Computed values

## Ga2Al2N3P (Cmm2, No. 35)
GGA-PBEsol results
ΔH_f: -0.69 eV atom⁻¹

## WMo3N4 (P3m1, No. 156)
PET-OMat-S (machine-learned potential) results
remark: without LO-TO splitting
top zone-centre optical mode: 689 cm-1

## Hf7ZrAl4 (Cm, No. 8)
GGA-PBEsol results
DOS within ~0.4 eV of E_F: 0.732 states/eV per atom
isotropic shear modulus μ (Hill approximation): 67.71 GPa
aggregate Young's modulus Y (VRH): 168.9 GPa
highest phonon frequency at q = 0 for the cell used in the calculation: 327.9 cm-1
mixing energy relative to Zr2Al and Hf2Al in the P-62m structure: 2.896 meV/atom
Hill-averaged Poisson ratio: 0.247

## RbKNaRhH6 (P3m1, No. 156)
r²SCAN+D3(BJ)-ATM+SOC results
ΔH_f: -0.42 eV atom⁻¹

## Li3Ti3Ir3SnSi2 (Imm2, No. 44), biaxially strained by +0.75% in the (100) plane
r²SCAN results
V/N: 14.1 Å³/atom

## W2AlGaS8 (Cm, No. 8)
r²SCAN results
V/N: 19.2 Å³/atom

## Nb4C2SeSTe2 (Cm, No. 8)
r²SCAN+D3(BJ) results
DOS within ~0.2 eV of E_F: 0.161 states/eV per atom

## SrAl2Te2Se2 (Pnc2, No. 30)
r²SCAN results
ΔH_f: -1.23 eV atom⁻¹

## rock-salt magnesium telluride, biaxially strained by +3% in the (111) plane
LAK results
V/N: 28.3 Å³/atom
experimental value: unstrained MgTe (P63mc): volume = 33.00 Å³/atom (diffraction)

## Ag7Sn (Fm-3m), +0.5% biaxial strain in the (111) plane
LDA results
DOS within ~0.2 eV of E_F: 0.245 states/eV per atom
energy relative to the unstrained structure: 0.571 meV/atom
average in-plane stress (tensile positive): 1.084 GPa

## HfVS2Te2 (P-6m2, No. 187), lattice fixed to that of HfMoS2Te2
r²SCAN+rVV10 results
⟨d_NN⟩: 2.628 Å
mean distance between the vanadium site and the 6 closest atoms: 2.693 Å

## bismuth stannate (Bi2Sn2O7) (C2/m, No. 12), at p = 12 GPa
MACE-MPA-0 (machine-learned potential) results
remark: doubtful
V/N: 12.6 Å³/atom

## Ni2AuSi (P4/mmm), on the lattice of Ni2AuGa
OFR2 results
remark: doubtful
magnetic moment: 0.00 μB per atom

## BeAg2I3Br (Cm)
r²SCAN results
highest phonon frequency at q = 0 for the cell used in the calculation: 469.5 cm-1
mixing energy relative to BeAg2I4 and BeAg2Br4 in the I-42m structure: 0.843 meV/atom

## B2 CoGa, biaxially strained by +1% in the (111) plane
r²SCAN results
lowest q = 0 optical phonon frequency ν_opt (minus sign if imaginary): 230.8 cm-1

## wurtz-kesterite copper zinc silicon sulfide, +2% axial strain along [100] at fixed cross-section
r²SCAN results
energy relative to the unstrained structure: 3.818 meV/atom
σ_uniaxial (tensile > 0): 3.355 GPa

## Mn2CoSn (F-43m, No. 216), biaxially strained by +2% in the (111) plane
HSE results
remark: doubtful: the run may have ended in a false, metastable or unconverged electronic or spin state
spin polarisation in the vicinity of the Fermi level: -63.78 %
maximum local spin moment: 4.096 Bohr magnetons

## Ti2Pt2SnSi (P-4m2, No. 115)
GGA-PBEsol results
harmonic average of the effective mass of holes over crystal directions: 0.741 m_e
isotropic shear modulus μ (Hill approximation): 67.77 GPa
aggregate Young's modulus Y (VRH): 178.9 GPa
elastic stiffness coefficient c11: 264.9 GPa
elastic stiffness coefficient c12: 99.35 GPa

## Ca3Al2As4 (C2/c, No. 15), biaxially strained by -2.4% in the (010) plane
PET-MAD-S 1.6 (machine-learned potential) results
V/N: 23.3 Å³/atom

## wurtzite zinc telluride, +2.4% biaxial strain parallel to (0001), zero out-of-plane strain
HSE results
computed bandgap energy: 2.04 eV
experimental value: ZnTe (P63mc): band gap = 2.3 eV (nanostructure, micro-photoluminescence of single nanowires at room temperature)

## Al5P4As (I-4, No. 82)
GGA-PBEsol results
remark: without LO-TO splitting
top zone-centre optical mode: 430 cm-1

## Rb2NaRhI4Br2 (C2/m, No. 12), at p = 2 GPa
r²SCAN results
V/N: 33.1 Å³/atom

## Hf2ZrN (Cmmm)
GGA-PBEsol results
aggregate shear-wave velocity V_S: 2.546 km s⁻¹
θ_D^el: 327.5 K

## La2Al2O2Se3S (Pmc21, No. 26), lattice fixed to that of La2Ga2O2Se3S
HSE results
lowest q = 0 optical phonon frequency ν_opt (minus sign if imaginary): 55.44 cm-1